Calculated properties

crystal; space group; case; theory; remark; result; measured
NaTaN2; I-42d; V_N (q = 0), under nitrogen-rich conditions; r²SCAN; -; formation energy E_f 4.11 eV; -
Mo3Se4; R-3; V_Mo (q = 0), under molybdenum-rich conditions; r2SCAN+rVV10; -; formation energy E_f 2.29 eV; -
Li2AuGa; F-43m; -; r²SCAN; -; atomic volume 14.7 Å^3/atom; volume = 14.81 Å³/atom (diffraction)
Ag2HgGeSe2S2; C2; (100) surface; RPBE; relaxed again to a volume 11% larger than its try's; H adsorption energy (RPBE) 0.74 eV; -
K4Au7Ge2; R-3m; (01-12) surface; r²SCAN; -; E_vac − E_F 2.72 eV; -
UZrC2; R-3m; -; GGA-PBEsol; -; atomic volume 13.7 Å^3/atom; -
AuInTe2; I-42d; (101) surface; RPBE; relaxed again to a volume 9% larger than its try's; H adsorption energy (RPBE) 0.73 eV; -
CuMgInTe3; C222_1; -; r2SCAN+rVV10; -; atomic volume 31.0 Å^3/atom; -
orthorhombic Cu8GeS6; -; -; r2SCAN+rVV10; -; calculated band gap 1.02 eV; -
Gd4C2Cl5; Immm; (013) surface; r²SCAN; -; surface energy γ 0.37 J m-2; -
Bi2TeSe2; R3m; -; HSE; -; calculated band gap 0.80 eV; Bi2TeSe2 (alloy, R-3m): band gap = 0.25 eV (ARPES at 10-80 K)
ZnSc2S4; Fd-3m; -; the study of doping limits (r2SCAN, against HSE06's band edges); -; "p-type Fermi-level pinning energy above the valence-band maximum 0.27 eV; n-type doping limit below the CBM -0.91 eV"; -
SrIn2O4; P6322; -; r²SCAN; -; atomic volume 18.0 Å^3/atom; SrIn2O4 (Pnma): volume = 13.10 Å³/atom (diffraction)
IrAl31Sb8As24; R3m; -; r2SCAN+rVV10; -; atomic volume 24.2 Å^3/atom; -
WGa15Si8Te8; C2; -; r2SCAN+rVV10; the magnetic order is undecided; "maximum atomic magnetic moment μ_max 0.52 μ_B; magnetization 0.01 T; E(lowest non-FM order) − E(FM) -1 meV per magnetic atom"; -
Ca4Zr3TaV8O32; I-42m; -; r²SCAN; -; atomic volume 12.4 Å^3/atom; -
BaMn8O16; P2/c; -; r2SCAN+U; -; "crystallographic density D_x 4.93 g/cm³; energy relative to competing phases -15 meV atom⁻¹"; BaMn8O16 (hollandite): density = 4.95 g/cm³
TiMn2B4; Immm; -; GGA-PBEsol; -; "shear modulus 217 GPa; Young's modulus 512 GPa"; -
K3GdI3Br3; R3; -; r2SCAN+U, at the ground state's structure; -; Ce(III) 5d level depth below E_C (est.) 0.84 eV; -
AlBO3; Cc; -; HSE; -; calculated minimum direct band gap 6.85 eV; -
Cr3RhN; Pm-3m; (110) surface; GGA-PBEsol; -; surface energy γ 2.74 J m-2; -
Tl2Se; P-3m1; -; rev-vdW-DF2; -; atomic volume 32.7 Å^3/atom; -
ZnInAlS4; P2_1/m; -; r2SCAN+rVV10; -; formation energy -1.01 eV atom⁻¹; -
NbRu2Be; Fm-3m; (100) surface; r²SCAN; -; surface energy γ 2.73 J m-2; -
PrMg4Pd2; P42/mnm; -; r²SCAN; -; K_0 65 GPa; -
Zn3BeO4; I-42m; -; r²SCAN; -; "energy separation to the next conduction band at the CBM 4.00 eV; minimum VB1–VB2 splitting over states near the VBM 0.00 eV; minimum eigenvalue of the hole effective-mass tensor 1.61 mₑ; hole effective mass in the heaviest direction 1.74 mₑ; splitting between the spin-up and spin-down valence band maxima 0.00 eV; splitting between the top two valence bands at the VBM 0.00 eV"; -
Cu3InBi2; Cmcm; (110) surface, sites: 1; RPA, on RPBE's structures; relaxed again to a volume 9% larger than its try's; RPA adsorption energy of S -0.71 eV; -
Nb3Tc2; P4/mmm; -; r²SCAN; -; formation energy -0.34 eV atom⁻¹; -
In3TeS3; I-43m; -; r²SCAN; -; "crystallographic density D_x 5.51 g/cm³; energy relative to competing phases 71 meV atom⁻¹; cohesive energy of the solid 3.23 eV atom⁻¹; density of states at the Fermi energy 0.24 per eV per atom"; -
cubic Laves phase CaIr2; -; -; r²SCAN; -; formation energy -0.52 eV atom⁻¹; -
FeSb2Se4; R-3m; -; r2SCAN+rVV10; -; atomic volume 24.5 Å^3/atom; -
K4MgBr6; R-3c; -; r2SCAN+rVV10; -; "shear modulus 11 GPa; Young's modulus 27 GPa"; -